Gd2SiO4Te (Pbcm): theory against experiment

Volume
- calculated, DFT (r2SCAN): 15.21 Å³/atom
- measured: 15.05 Å³/atom (153 K, diffraction)